Formula; Space group; Case; Method; Result; observed
orthorhombic Na3Cd2Cl7; Cmc21, #36; -; DFT-r2SCAN; "modulus of elasticity in shear 11 GPa; elastic modulus (E) 29 GPa"; -
orthorhombic LiGe2Te3; Pnma, #62; -; r²SCAN+rVV10; "crystal density 5.55 g/cm³; decomposition energy ΔEd (compound minus competing phases) 45 meV/atom; atomization energy per atom 3.18 eV per atom; DOS at EF 0.20 per eV per atom"; -
monoclinic La3B2N3; P2/m, #10; -; DFT-r2SCAN; K0 109 GPa; -
Ba2PtIn3; Cm; -; DFT-PBEsol; ΔHf -0.58 eV per atom; -
tetragonal CsGdS4; P4/nbm, #125; -; Boltzmann equation in r²SCAN; "r2SCAN BTE coherent share of κ_lat at 300 K 5.00 %; mean phonon Γ/ω (r2SCAN, 300 K) 2.0 %"; -
hexagonal MgNb2N3; P63/mcm, #193; -; r²SCAN with spin-orbit coupling; E_inv (r2SCAN, negative for inverted bands) -0.35 eV; -
Ta3Se2; I4/mmm; -; optB86b-vdW; magnetic moment per atom 0.00 μ_B/atom; -
orthorhombic V3GeN; Cmcm, #63; gap: HSE06, wavelength: 365, period: 100, width: 30, height: 150; PBEsol, with independent particles; "n_film(365 nm) 2.65; k_film(365 nm) 2.41"; -
(100) orthorhombic La4O4SeS2 surface; Amm2, #38; -; DFT-r2SCAN; surface energy σ 0.83 J/m2; -
orthorhombic Bi2TiO5; Cmc21, #36; -; HSE06, on the structure from r²SCAN+rVV10; optical dielectric constant ε∞ calculated with HSE06 4.92; -
cubic Ti3Mn; Fm-3m, #225; -; DFT-r2SCAN; "crystal density 4.99 g/cm³; decomposition energy ΔEd (compound minus competing phases) -2 meV/atom; atomization energy per atom 4.38 eV per atom; DOS at EF 0.93 per eV per atom"; -
cubic ordered Hf0.25Zr0.75N; Pm-3m, #221; -; Meep, on r²SCAN; "extinction ratio of the wire grid at 365 nm 0.0 dB; WGP transmission T (λ = 365 nm) 39 %"; -
ilmenite CdTiO3; -; -; DFT-HSE06; "calculated smallest valence-to-conduction band separation at the same k-point 4.75 eV; calculated band gap including spin-orbit coupling 4.66 eV; crystal density 5.87 g/cm³; decomposition energy ΔEd (compound minus competing phases) -20 meV/atom"; "density 5.8 g/cm³ (ilmenite); CdTiO3 (R-3): band gap 4.03 eV (film, 174.85 nm, UV-Vis transmission), band gap 3.98 eV (film, 125.07 nm, UV-Vis transmission)"
hexagonal Ca3AlN3; P63/m, #176; -; DFT-r2SCAN; K0 86 GPa; -
(0001) rhombohedral Fe3Ni2 surface; R-3m, #166; -; DFT-r2SCAN; surface energy σ 2.38 J/m2; -
hexagonal SbCl5; P63/mmc, #194; -; rev-vdW-DF2; ΔHf -0.76 eV per atom; -